formula & symmetry & case & theory & remark & result & lab value \\
\hline
K$_2$Al$_2$Po$_3$Te & Fmm2 & - & r2SCAN+SOC & - & hole effective mass (harmonic mean over directions) 0.396 m₀ & - \\
Zr$_4$Mo$_4$Al$_3$Ga & Amm2 & (001) plane strained biaxially by +2.4% & PET-OMat-S (machine-learned potential) & without LO-TO splitting & highest phonon wavenumber at q = 0 (without LO–TO splitting) 338 1/cm & - \\
kesterite-type CZGeS & - & biaxial ε$_∥$ = +2%, (100) plane & DFT-r2SCAN & - & strain energy 4.604 meV atom⁻¹; average in-plane stress (tensile positive) 1.961 GPa & - \\
Rb3WO3F3 & R3 & +3% shear strain between [1-100] and [11-20] & DFT-HSE06 & - & calculated electronic band gap 6.16 eV & - \\
Ga2Br4ICl & Cm & - & MACE-MPA-0+D3(BJ) (machine-learned potential) & - & lowest zone-center optical phonon frequency (negative if imaginary) 58.53 1/cm & - \\
Si$_3$Ge$_2$Sn & Imm2 & - & DFT-r2SCAN & - & lattice parameter along the a axis 4.025 Å; unit-cell parameter b 4.028 Å; unit-cell parameter c 17.18 Å; D$_{calc}$ 4.152 g/cm3; average nearest-neighbor distance 2.436 Å & - \\
Rb$_2$Cu$_2$SeTe & P$\bar{6}$m2 & - & DFT-PBEsol & - & lowest zone-center optical phonon frequency (negative if imaginary) 47.94 1/cm & - \\
Rb3CuI2 & Immm & +1.5% biaxial strain in the (001) plane & DFT-HSE06 & - & V/N 51.5 Å^3/atom & - \\
GaN & Cmc2$_1$ & - & DFT-r2SCAN & - & V/N 11.4 Å^3/atom & GaN (P63mc): volume = 11.52 Å³/atom (diffraction) \\
calcite-type InBO$_3$ & - & - & DFT-PBEsol & - & G$_{Hill}$ 71.81 GPa; Young's modulus (Voigt–Reuss–Hill average) 188.3 GPa; elastic tensor component C$_{11}$ 319.5 GPa; elastic tensor component C$_{12}$ 139.5 GPa; elastic tensor component C$_{13}$ 114.4 GPa; elastic tensor component C$_{33}$ 185.2 GPa & - \\
CdGaSbTe & R3m & - & SevenNet-0 (machine-learned potential) & without LO-TO splitting & highest phonon wavenumber at q = 0 (without LO–TO splitting) 162 1/cm & - \\
V$_2$Cr$_3$ & I4/mmm & (110) plane strained biaxially by +1% & r2SCAN+rVV10 & - & calculated electronic band gap 0.00 eV & - \\